Simulation summary

r²SCAN+rVV10 run on nitrogen (N) [No. 194], +3% [11-20] uniaxial strain finished: theoretical band gap = 7.16 eV; vs experiment: N2 (Pa-3): optical gap = 8.5 eV (film, 6 K, VUV absorption)
MACE-MPA-0 (machine-learned potential) run on Zn4Au4Y2CaSr [No. 12] finished: volume = 22.9 Å³ per atom
DFT (r2SCAN) run on Sn2CaSrTeS3 [No. 6] finished: lowest optical phonon at the zone centre (negative if imaginary) = 43.36 cm⁻¹
DFT (PBEsol) run on RbSiH2 [No. 5] finished: mean electronic relative permittivity = 3.560, long-wavelength refractive index (mean over directions) = 1.887